K2CdSnS4 [I-4]
functional: DFT (r2SCAN)
lattice parameter along the a axis: 7.302 angstrom
c: 8.656 angstrom
crystal density: 3.148 g cm⁻³
average nearest-neighbor distance ⟨d_NN⟩: 2.622 angstrom
avg. distance from K to its 4 NNs: 3.205 angstrom
experimental value: K2CdSnS4 (monoclinic): density = 3.209 g/cm³ (X-ray density)

Ge1 Nb1 Zr1 [I4/mmm]
functional: DFT (r2SCAN)
lattice parameter along the a axis: 3.869 angstrom
c: 14.94 angstrom
crystal density: 7.627 g cm⁻³
average nearest-neighbor distance ⟨d_NN⟩: 2.778 angstrom
avg. distance from Ge to its 9 NNs: 2.801 angstrom

LaScTa2O8 [C2]
functional: DFT (r2SCAN)
lattice parameter along the a axis: 6.971 angstrom
unit cell dimension b: 11.01 angstrom
c: 5.035 angstrom
crystal density: 7.507 g cm⁻³
average nearest-neighbor distance ⟨d_NN⟩: 1.967 angstrom
interaxial angle β in the conventional cell: 129.5 degrees

Ru5 W1 [P-62m]
functional: DFT (r2SCAN)
lattice parameter along the a axis: 4.730 angstrom
c: 4.295 angstrom
crystal density: 13.75 g cm⁻³
average nearest-neighbor distance ⟨d_NN⟩: 2.660 angstrom

Cd1 S3 Zn2 [I-4m2], +2.25% biaxial strain in the (001) plane
functional: DFT (r2SCAN)
lattice parameter along the a axis: 3.990 angstrom
c: 16.35 angstrom
crystal density: 4.330 g cm⁻³
average nearest-neighbor distance ⟨d_NN⟩: 2.389 angstrom
shortest Cd–X distance (X in the first shell): 2.533 angstrom
longest Cd–neighbour distance in the first coordination sphere: 2.533 angstrom

Mg1 N1 O1 Sc1 [P4/mmm], at 7.5 GPa
functional: DFT (r2SCAN)
lattice parameter along the a axis: 3.077 angstrom
c: 4.318 angstrom
crystal density: 4.032 g cm⁻³
average nearest-neighbor distance ⟨d_NN⟩: 2.159 angstrom
shortest Mg–X distance (X in the first shell): 2.159 angstrom
longest Mg–neighbour distance in the first coordination sphere: 2.176 angstrom

Te1 Zn1 [P6_422], -0.8% uniaxial strain along [1-100]
functional: DFT (r2SCAN)
lattice parameter along the a axis: 4.272 angstrom
c: 9.739 angstrom
crystal density: 6.215 g cm⁻³
average nearest-neighbor distance ⟨d_NN⟩: 2.685 angstrom
shortest Zn–X distance (X in the first shell): 2.684 angstrom
longest Zn–neighbour distance in the first coordination sphere: 2.692 angstrom
experimental value: unstrained Te1 Zn1 (F-43m): density = 5.7 g/cm³ (300 K)

LaRuIrP2 [I-4m2]
functional: DFT (PBEsol)
lattice parameter along the a axis: 3.956 angstrom
c: 11.13 angstrom
crystal density: 9.423 g cm⁻³
average nearest-neighbor distance ⟨d_NN⟩: 2.505 angstrom

AgCd2InS4 [I-42m], at 1.5 GPa
functional: hybrid DFT (HSE06)
lattice parameter along the a axis: 5.857 angstrom
c: 11.45 angstrom
crystal density: 4.867 g cm⁻³
average nearest-neighbor distance ⟨d_NN⟩: 2.488 angstrom
shortest Ag–X distance (X in the first shell): 2.555 angstrom
longest Ag–neighbour distance in the first coordination sphere: 2.555 angstrom

Cd1 Cl6 K1 Sb1 [P312], -1% biaxial strain in the (0001) plane
functional: DFT (r2SCAN)
lattice parameter along the a axis: 6.816 angstrom
c: 6.901 angstrom
crystal density: 2.907 g cm⁻³
average nearest-neighbor distance ⟨d_NN⟩: 2.697 angstrom
shortest Cl–X distance (X in the first shell): 2.637 angstrom
longest Cl–neighbour distance in the first coordination sphere: 2.668 angstrom

Li1 O1 [C2/m]
functional: DFT (r2SCAN)
lattice parameter along the a axis: 5.629 angstrom
unit cell dimension b: 3.474 angstrom
c: 3.884 angstrom
crystal density: 2.170 g cm⁻³
average nearest-neighbor distance ⟨d_NN⟩: 1.730 angstrom
avg. distance from Li to its 5 NNs: 1.981 angstrom
experimental value: Li1 O1 (P63/mmc): density = 2.31 g/cm³

MnPd2In [Fm-3m]
functional: DFT (r2SCAN)
lattice parameter along the a axis: 6.376 angstrom
crystal density: 9.803 g cm⁻³
average nearest-neighbor distance ⟨d_NN⟩: 2.761 angstrom
shortest Pd–X distance (X in the first shell): 2.761 angstrom
longest Pd–neighbour distance in the first coordination sphere: 2.761 angstrom
experimental value: a = 6.373 Å (polycrystal, X-ray diffraction)

Hg1 S2 Sn1 [P3m1]
functional: DFT (r2SCAN)
lattice parameter along the a axis: 3.656 angstrom
c: 9.703 angstrom
crystal density: 5.670 g cm⁻³
average nearest-neighbor distance ⟨d_NN⟩: 2.844 angstrom

In4GaP2Sb3 [R3m]
functional: DFT (r2SCAN)
lattice parameter along the a axis: 4.391 angstrom
c: 53.95 angstrom
crystal density: 5.287 g cm⁻³
average nearest-neighbor distance ⟨d_NN⟩: 2.639 angstrom
shortest P–X distance (X in the first shell): 2.555 angstrom
longest P–neighbour distance in the first coordination sphere: 2.645 angstrom

Al1 As3 B3 Sb1 [Pm]
functional: DFT (r2SCAN)
lattice parameter along the a axis: 6.016 angstrom
unit cell dimension b: 3.582 angstrom
c: 6.303 angstrom
crystal density: 4.962 g cm⁻³
average nearest-neighbor distance ⟨d_NN⟩: 2.143 angstrom
interaxial angle β in the conventional cell: 90.12 degrees

C2H6Zn [P21/c], at 1.5 GPa
functional: HSE06+D3
lattice parameter along the a axis: 3.770 angstrom
unit cell dimension b: 6.645 angstrom
c: 7.152 angstrom
crystal density: 2.021 g cm⁻³
average nearest-neighbor distance ⟨d_NN⟩: 1.185 angstrom
shortest Zn–X distance (X in the first shell): 1.933 angstrom
experimental value: C2H6Zn (P21/c): a = 7.457 Å (single crystal, 150 K, single-crystal X-ray diffraction, on the paper's own axes)

chalcopyrite ZnGeP2 [I-42d], +1.2% biaxial strain in the (001) plane
functional: DFT (r2SCAN)
lattice parameter along the a axis: 5.510 angstrom
c: 10.61 angstrom
crystal density: 4.122 g cm⁻³
average nearest-neighbor distance ⟨d_NN⟩: 2.348 angstrom
shortest Zn–X distance (X in the first shell): 2.374 angstrom
longest Zn–neighbour distance in the first coordination sphere: 2.374 angstrom
experimental value: unstrained ZnGeP2 (chalcopyrite, I-42d): a = 5.465, c = 10.708 Å (single crystal), density = 4.17 g/cm³

Fr4Br3I [Cmmm]
functional: DFT (r2SCAN)
lattice parameter along the a axis: 10.74 angstrom
unit cell dimension b: 15.19 angstrom
c: 5.367 angstrom
crystal density: 4.774 g cm⁻³
average nearest-neighbor distance ⟨d_NN⟩: 3.753 angstrom

Mg3Ga2O6 [R3m], -0.8% biaxial strain in the (0001) plane
functional: DFT (r2SCAN)
lattice parameter along the a axis: 3.190 angstrom
c: 40.92 angstrom
crystal density: 4.260 g cm⁻³
average nearest-neighbor distance ⟨d_NN⟩: 1.942 angstrom
shortest Mg–X distance (X in the first shell): 1.937 angstrom
longest Mg–neighbour distance in the first coordination sphere: 1.972 angstrom

Cu2ZnSnS4 [I-42m]
functional: DFT (r2SCAN)
lattice parameter along the a axis: 5.405 angstrom
c: 10.85 angstrom
crystal density: 4.604 g cm⁻³
average nearest-neighbor distance ⟨d_NN⟩: 2.320 angstrom
experimental value: a = 5.427, c = 10.848 Å (kesterite, powder, X-ray diffraction), density = 4.567 g/cm³ (kesterite, powder, X-ray density, X-ray diffraction)

Ti2W [I4/mmm], -3% biaxial strain in the (001) plane
functional: DFT (r2SCAN)
lattice parameter along the a axis: 3.126 angstrom
c: 9.918 angstrom
crystal density: 9.578 g cm⁻³
average nearest-neighbor distance ⟨d_NN⟩: 2.680 angstrom
shortest Ti–X distance (X in the first shell): 2.680 angstrom
longest Ti–neighbour distance in the first coordination sphere: 3.443 angstrom

F6 I1 Na1 [R-3]
functional: DFT (PBEsol)
remark: doubtful
lattice parameter along the a axis: 5.617 angstrom
c: 15.40 angstrom
average nearest-neighbor distance ⟨d_NN⟩: 2.053 angstrom

Ga1 Hf2 N1 [P6_3/mmc]
functional: DFT (r2SCAN)
lattice parameter along the a axis: 3.204 angstrom
c: 13.84 angstrom
crystal density: 11.90 g cm⁻³
average nearest-neighbor distance ⟨d_NN⟩: 2.398 angstrom

GeSi4 [I-4m2], at 0.5 GPa
functional: hybrid DFT (HSE06)
lattice parameter along the a axis: 3.873 angstrom
c: 27.32 angstrom
crystal density: 2.997 g cm⁻³
average nearest-neighbor distance ⟨d_NN⟩: 2.363 angstrom
shortest Si–X distance (X in the first shell): 2.356 angstrom
longest Si–neighbour distance in the first coordination sphere: 2.389 angstrom